{"formula": "α-tin monoxide", "case": "uniaxial strain ε = +1.2% along [110]", "xc": "rVV10", "V/N [Å³ per atom]": 18.8, "experiment": "unstrained SnO (P4/nmm): volume 18.13 Å³/atom (296 K, diffraction)"}
{"formula": "V2MoSe6", "sg": "P-1", "case": "ordered C2/m structure", "xc": "r2SCAN+D3(BJ)", "V/N [Å³ per atom]": 20.2}
{"formula": "InCu2SnBi", "sg": "C2/m", "xc": "DFT (PBEsol)", "V/N [Å³ per atom]": 21.3}
{"formula": "BaCaSnBiO6", "sg": "F-43m", "case": "under 12 GPa", "xc": "MACE-MPA-0 (machine-learned potential)", "V/N [Å³ per atom]": 14.3}
{"formula": "nickel (Ni)", "sg": "Pm-3n", "xc": "MACE-MPA-0 (machine-learned potential)", "V/N [Å³ per atom]": 11.2, "experiment": "Ni (Fm-3m): volume 10.94 Å³/atom (293 K, diffraction)"}
{"formula": "CaSrSc4O8", "sg": "P-31m", "xc": "MACE-MPA-0 (machine-learned potential)", "V/N [Å³ per atom]": 16.8}
{"formula": "SrCo3", "sg": "R-3m", "xc": "DFT (PBEsol)", "V/N [Å³ per atom]": 17.9}
{"formula": "In5Al2N3As4", "sg": "R3m", "xc": "PET-OMAD-S (machine-learned potential)", "V/N [Å³ per atom]": 20.8}
{"formula": "Ca2FeO3Cl", "sg": "P4/nmm", "case": "under biaxial strain of -2% in the (001) plane", "xc": "DFT (PBEsol)", "V/N [Å³ per atom]": 13.7, "experiment": "unstrained Ca2FeO3Cl (P4/nmm): volume 14.44 Å³/atom (diffraction)"}
{"formula": "Ba4Rh2AuZn", "sg": "P-6m2", "xc": "SevenNet-0 (machine-learned potential)", "V/N [Å³ per atom]": 39.6}
{"formula": "As2SSe2", "sg": "R-3m", "case": "under 2 GPa", "xc": "r2SCAN+D3(BJ)", "V/N [Å³ per atom]": 21.0}
{"formula": "PtCo3Ag3Cu", "sg": "P-4m2", "xc": "PET-OMat-S (machine-learned potential)", "V/N [Å³ per atom]": 14.2}
{"formula": "PbZn4Te5", "sg": "R-3m", "xc": "DFT (PBEsol)", "V/N [Å³ per atom]": 24.5}
{"formula": "ZrNi7", "sg": "P-6m2", "xc": "DFT (PBEsol)", "V/N [Å³ per atom]": 11.5}
{"formula": "BaGa2SnO6", "sg": "P4/mmm", "xc": "r2SCAN meta-GGA", "V/N [Å³ per atom]": 11.6}
{"formula": "Ta8Ru3Zn", "sg": "P4/mmm", "xc": "PET-OMat-S (machine-learned potential)", "V/N [Å³ per atom]": 16.8}
{"formula": "ordered ZnSiP0.5SbAs0.5", "sg": "C2", "case": "under biaxial strain of +4.5% in the (001) plane", "xc": "CHGNet 0.3.0+D3(BJ) (machine-learned potential)", "remark": "doubtful: it relaxed to a cell whose proportions differ from the given one's by over 8%", "V/N [Å³ per atom]": 23.3}
{"formula": "VCo5Ga6", "sg": "Immm", "case": "+1% biaxial strain in the (010) plane", "xc": "DFT (PBEsol)", "V/N [Å³ per atom]": 12.0}
{"formula": "Zr6N6TeS2", "sg": "P-31m", "xc": "PET-MAD-S 1.6 (machine-learned potential)", "V/N [Å³ per atom]": 15.4}
{"formula": "C2N2S2Se", "sg": "Pnma", "case": "under biaxial strain of +3.6% in the (001) plane", "xc": "MACE-MPA-0+D3(BJ) (machine-learned potential)", "V/N [Å³ per atom]": 20.6, "experiment": "unstrained C2N2S2Se (Pnma): volume 20.39 Å³/atom (diffraction)"}
{"formula": "CdAl2O4", "sg": "P-42m", "xc": "r2SCAN meta-GGA", "V/N [Å³ per atom]": 13.1}
{"formula": "BaAu", "sg": "Pm-3m", "xc": "DFT (PBEsol)", "V/N [Å³ per atom]": 30.1, "experiment": "BaAu (Pnma): volume 32.83 Å³/atom (diffraction)"}
{"formula": "indium monoselenide (InSe)", "sg": "I4/mmm", "case": "under biaxial strain of -0.5% in the (001) plane", "xc": "PET-OMat-S (machine-learned potential)", "V/N [Å³ per atom]": 25.5}
{"formula": "silicon (Si)", "sg": "Ia-3", "case": "uniaxial strain ε = -1.5% along [110]", "xc": "HSE06 hybrid DFT", "V/N [Å³ per atom]": 18.0, "experiment": "unstrained Si (Ia-3): volume 18.26 Å³/atom (diffraction)"}